Simulation summary

silver bismuth telluride (AgBiTe2) in R-3m, No. 166; DFT (r2SCAN); D_calc: 7.99 g/cm³; decomposition energy ΔEd (compound minus competing phases): 24 meV atom⁻¹; cohesive energy: 2.60 eV atom⁻¹ [measured: AgBiTe2 (phase not stated): density 8.14 g/cm³ (X-ray density)]
LiInW2O8 in P2; r2SCANh; heat of formation: -2.26 eV atom⁻¹
In2Se2Te in P61, No. 169; r2SCAN+rVV10; volume: 31.7 Å³/atom
Cu2GeI2Te in P3m1, No. 156; hybrid DFT (HSE06); calculated energy gap: 1.56 eV
HgCdSe2 in Pna21; r2SCAN+rVV10; net spin moment: 0.00 Bohr magnetons per atom
CeGe2Ir5 in Immm, No. 71; DFT (r2SCAN); heat of formation: -0.48 eV atom⁻¹
BiCs2Cu in Cmcm, No. 63; hybrid DFT (HSE06); calculated energy gap: 1.48 eV
cobalt trifluoride (CoF3) in R-3c, No. 167; r2SCAN+rVV10; heat of formation: -2.18 eV atom⁻¹ [measured: formation enthalpy -790 kJ/mol (298 K)]
Fe4O12Ti3 in P1, No. 1; a learned potential, which relaxed it where DFT didn't; MLIP equilibrium volume V0: 10.51 Å³/atom; ML-potential formation energy at its own relaxed geometry: -2.397 eV atom⁻¹
double perovskite barium indium niobate; r2SCANh; volume: 14.2 Å³/atom
BBe2F2LiO3 in C2, No. 5; DFT (r2SCAN); D_calc: 2.11 g/cm³; decomposition energy ΔEd (compound minus competing phases): 46 meV atom⁻¹; cohesive energy: 5.85 eV atom⁻¹
D019 MoRh3 in P63/mmc; DFT (r2SCAN); volume: 14.0 Å³/atom [measured: volume 14.02 Å³/atom (diffraction)]
CNb2Ti3 in I4/mmm, No. 139; DFT (r2SCAN); net spin moment: 0.00 Bohr magnetons per atom
rubidium superoxide (RbO2) in I4/mmm, No. 139; DFT (r2SCAN); modulus of elasticity in shear: 10 GPa; tensile modulus: 27 GPa
BePrPt3 in P4mm, No. 99; DFT (PBE); B0: 145 GPa
AsCr2O6Sb in P-3, No. 147; hybrid DFT (HSE06); calculated energy gap: 3.77 eV